Simulation summary

tetragonal SrMoO4 was studied in Boltzmann equation in the hybrid HSE06, where its off-diagonal fraction κOD/κL at 300 K from phonon Boltzmann transport at the HSE06 level equals 9.40 %, its max-to-min anisotropy ratio of the phonon thermal conductivity at 300 K from HSE06 BTE calculations equals 1.15, its lattice thermal conductivity along the least conductive direction at 300 K (BTE, HSE06) equals 2.76 W m⁻¹ K⁻¹, its mean relative phonon linewidth at 300 K (BTE, HSE06) equals 2.26 % and its average lattice thermal conductivity at 300 K (HSE06) equals 3.04 W m⁻¹ K⁻¹. Experimentally, it has a thermal conductivity of 4.2 W/(m K) (in the basal plane, 300 K).
PdCrF6 (P-1, no. 2) was studied in Boltzmann equation in the hybrid HSE06, where its off-diagonal fraction κOD/κL at 300 K from phonon Boltzmann transport at the HSE06 level equals 3.54 % and its mode-averaged phonon linewidth normalized by frequency at 300 K with the HSE06 hybrid functional equals 2.4 %.
Na4SnO4 (P-1, no. 2) was studied in Boltzmann equation in the hybrid HSE06, where its off-diagonal fraction κOD/κL at 300 K from phonon Boltzmann transport at the HSE06 level equals 16.00 %, its max-to-min anisotropy ratio of the phonon thermal conductivity at 300 K from HSE06 BTE calculations equals 1.09, its phonon thermal conductivity κph at 300 K in the direction of poorest heat conduction, calculated with HSE06 equals 2.80 W m⁻¹ K⁻¹, its mean relative phonon linewidth at 300 K (BTE, HSE06) equals 3.20 % and its orientationally averaged κph at T = 300 K from the BTE with HSE06 force constants equals 2.87 W m⁻¹ K⁻¹.
Within Boltzmann equation in the hybrid HSE06, Ag2CdSnSe2S2 (C2, no. 5) is found to have an off-diagonal fraction κOD/κL at 300 K from phonon Boltzmann transport at the HSE06 level of 8.62 %, a max-to-min anisotropy ratio of the phonon thermal conductivity at 300 K from HSE06 BTE calculations of 1.14, a lattice thermal conductivity along the least conductive direction at 300 K (BTE, HSE06) of 1.04 W m⁻¹ K⁻¹, a mode-averaged phonon linewidth normalized by frequency at 300 K with the HSE06 hybrid functional of 4.8 % and an average lattice thermal conductivity at 300 K (HSE06) of 1.12 W m⁻¹ K⁻¹.
MgCrVO4 (Imma, no. 74) was studied in Boltzmann equation in the hybrid HSE06, where its off-diagonal fraction κOD/κL at 300 K from phonon Boltzmann transport at the HSE06 level equals 1.65 % and its mean relative phonon linewidth at 300 K (BTE, HSE06) equals 0.84 %.
Within Boltzmann equation in the hybrid HSE06, Mg2GeO4 (Pnma, no. 62) is found to have an off-diagonal fraction κOD/κL at 300 K from phonon Boltzmann transport at the HSE06 level of 6.31 %, a max-to-min anisotropy ratio of the phonon thermal conductivity at 300 K from HSE06 BTE calculations of 1.94, a lattice thermal conductivity along the least conductive direction at 300 K (BTE, HSE06) of 4.50 W m⁻¹ K⁻¹, a mean relative phonon linewidth at 300 K (BTE, HSE06) of 1.77 %, an orientationally averaged κph at T = 300 K from the BTE with HSE06 force constants of 7.06 W m⁻¹ K⁻¹ and an orientation-averaged phonon thermal conductivity at 300 K for a crystallite size of 20 nm, calculated with the HSE06 hybrid functional of 3.19 W m⁻¹ K⁻¹.
ZnHfN2 (P3m1, no. 156) was studied in Boltzmann equation in the hybrid HSE06, where its off-diagonal fraction κOD/κL at 300 K from phonon Boltzmann transport at the HSE06 level equals 2.04 %, its max-to-min anisotropy ratio of the phonon thermal conductivity at 300 K from HSE06 BTE calculations equals 1.16, its lattice thermal conductivity along the least conductive direction at 300 K (BTE, HSE06) equals 9.11 W m⁻¹ K⁻¹, its mode-averaged phonon linewidth normalized by frequency at 300 K with the HSE06 hybrid functional equals 2.9 % and its orientationally averaged κph at T = 300 K from the BTE with HSE06 force constants equals 10.10 W m⁻¹ K⁻¹.
Ca4PtO6 (R-3c, no. 167) was studied in Boltzmann equation in the hybrid HSE06, where its off-diagonal fraction κOD/κL at 300 K from phonon Boltzmann transport at the HSE06 level equals 15.41 %, its max-to-min anisotropy ratio of the phonon thermal conductivity at 300 K from HSE06 BTE calculations equals 1.61, its lattice thermal conductivity along the least conductive direction at 300 K (BTE, HSE06) equals 3.07 W m⁻¹ K⁻¹, its mean relative phonon linewidth at 300 K (BTE, HSE06) equals 2.49 % and its average lattice thermal conductivity at 300 K (HSE06) equals 3.7 W m⁻¹ K⁻¹.